DFT results

PbBiO2Cl [Cmcm] / G0W0 with the Wannier-Mott model (from r²SCAN) (remark: with the binding by the Wannier-Mott model) / computed optical gap by G0W0 and the Bethe-Salpeter equation: 3.34 eV / energy of the lowest direct exciton by G0W0 and the Bethe-Salpeter equation: 3.36 eV [measured: optical gap = 2.45 eV (at an unstated temperature, by diffuse reflectance, on a powder)]
CaGe<sub>4</sub>O<sub>9</sub> [C2] / Boltzmann equation in the hybrid HSE06 / share of the lattice thermal conductivity that is tunnelling between modes at 300 K by the Boltzmann equation in HSE06: 8.70 % / ratio of the best direction's lattice thermal conductivity to the worst's at 300 K by the Boltzmann equation in HSE06: 2.48 / lattice thermal conductivity in its worst direction at 300 K by the Boltzmann equation in HSE06: 3.14 W/(m K) / mean width of the phonons, as a share of their frequency, at 300 K by the Boltzmann equation in HSE06: 1.87 % / mean lattice thermal conductivity in HSE06 at 300 K: 4.7 W/(m K)
SrPrCuGaO<sub>5</sub> [Cc] / an independent-particle absorption spectrum (r²SCAN, shifted to HSE06's gap) (remark: 4f levels left out) / Abbe number: 17.8 / long-wave birefringence by independent particles: 0.178 / spread of the onset of absorption between polarisations: 0.00 eV / long-wave refractive index by independent particles: 1.99 / electronic permittivity by independent particles: 3.96 / computed height of the onset of absorption above the band gap: 0.72 eV
CoCu<sub>3</sub>Al<sub>6</sub> [P3m1] / r2SCAN / shear modulus: 90 GPa / Young's modulus: 218 GPa
Na<sub>3</sub>AgO<sub>2</sub> [Ibam] / r2SCAN / net moment: 0.00 μB per atom
CdGaSbS [R3m] / r²SCANh / computed least direct gap: 0.99 eV / computed band gap with spin-orbit coupling: 0.78 eV / density: 5.17 g/cm³ / energy above competing phases: 14 meV/atom
Al<sub>2</sub>CS [P-3m1], (0001) slab / r²SCAN+rVV10 / surface energy: 0.13 J/m²
Zr<sub>3</sub>In [P4/mmm], (111) slab / r²SCAN+rVV10 / surface energy: 1.84 J/m²
Dy<sub>2</sub>BC [C2/m], (60-1) slab / r2SCAN / surface energy: 1.49 J/m²
SrIr<sub>2</sub>O<sub>6</sub> [P-31m] / r²SCAN+DMFT at 600 K / resistivity's change with a tenth of the assumed scattering rate: 52 %
CdGaBO<sub>4</sub> [I-4] / HSE06 / computed least direct gap: 4.61 eV
ScO<sub>2</sub> [C2/m] / r2SCAN / energy of formation: -3.15 eV per atom
L21 Au<sub>2</sub>ZrIn / r2SCAN / bulk modulus: 138 GPa
KV3O7 [Pmmn], temperature: 300 / r2SCAN (remark: without scattering by spins) / lattice thermal conductivity in its best direction at 300 K by the Boltzmann equation in r2SCAN: 1.87 W/(m K) / mean lattice thermal conductivity with one isotope of each element at 300 K by the Boltzmann equation in r2SCAN: 1.41 W/(m K) / lattice thermal conductivity along a at 300 K by the Boltzmann equation in r2SCAN: 1.72 W/(m K) / lattice thermal conductivity along b at 300 K by the Boltzmann equation in r2SCAN: 1.87 W/(m K) / lattice thermal conductivity along c at 300 K by the Boltzmann equation in r2SCAN: 0.64 W/(m K)
TiGeO4 [Cmmm] / DD-r²SCANH with spin-orbit coupling / computed band gap: 3.39 eV
Hf<sub>2</sub>Au [I4/mmm] / r2SCAN / volume: 20.3 Å³ per atom [measured: volume = 20.19 Å³/atom (diffraction)]